Simulation summary

Crystal	Space group	Case	measured	Method	Remark	Result
MgNb2Ir3	P4/mmm	neutral antisite Nb on the Mg sublattice (Nb_Mg), relative to the pure elements, supercell of 24 atoms	-	r2SCAN meta-GGA	-	formation energy -0.3 eV
Zr2NbRh	P4/mmm	(110) surface, 11.6 Å film	-	r2SCAN meta-GGA	-	mean distance to the nearest neighbour 2.793 Å; distance between the film's outermost nuclei 9.478 Å; shortest distance between two atoms 2.692 Å
TaRu3IrCo3	P-4m2	neutral antisite Ta on the Co sublattice (Ta_Co) (next to 2 Co, 2 Ir, 6 Ru and 2 Ta), simulation box of 32 atoms	-	r2SCAN meta-GGA	-	mean outward shift of the defect site's first shell of neighbours 0.062 Å; largest shift of a host atom 0.140 Å
CaMn4Ge6 (001)	I-42m	d_slab = 4.4 Å	-	r2SCAN meta-GGA	doubtful	surface energy 0.8 J/m2
CoGe2	-	(100) film, about 7 Å thick	-	GGA-PBEsol	-	work function 4.7 eV
Cu2MoCl6	R-3	sheet, 1 layer	-	HSE06+D3(BJ)	-	ionization potential 6.9 eV
Ca2Pd2Au3	C2/m	-	-	r²SCAN+SOC	doubtful: it includes the strain energy of another functional's geometry	formation energy -0.7 eV/atom
A15 Ta3Au	-	-	volume = 17.78 Å³/atom (diffraction)	EAM (force field)	-	volume 19 Å³/atom
RbGaSbH	P3m1	Si substitutional on Sb (Si_Sb), site fraction 1/9	-	r²SCAN+D3(BJ)	doubtful: it includes the strain energy of another functional's geometry	substitution energy 1.9 eV
ramsdellite TiO2	Pnma	Ir substituting for Ti, 1 in 8	-	LDA+U	-	net spin moment of the cell 1 μB; largest spin moment on one atom 0.565 μB
NbCo2Al3	P4/mmm	(110) surface, 6.0 Å film	-	HSE06 hybrid DFT	-	work function 4.5 eV
Hf3Zr3TiN8	R-3m	-	-	r2SCAN meta-GGA	doubtful	density of states within about 0.4 eV of the Fermi level 0.212 states/eV per atom
Ta2RuPt (001)	C2/m	d_slab = 4.8 Å	-	r2SCAN meta-GGA	-	calculated band gap 0.0 eV
Zr5Co2Ga	I4/mcm	Sn substitutional on Ga (Sn_Ga), site fraction 1/4	-	vdW-DF-C09	doubtful: it includes the strain energy of another functional's geometry	substitution energy 0.0 eV
Sr2CuFeO3S (100)	P4/nmm	d_slab = 5.8 Å	-	GGA-PBEsol	-	work function 3.3 eV
Y2RhAl4Ge2 (100)	I4/mmm	d_slab = 6.2 Å	-	WC	doubtful: it includes the strain energy of another functional's geometry	surface energy 1.5 J/m2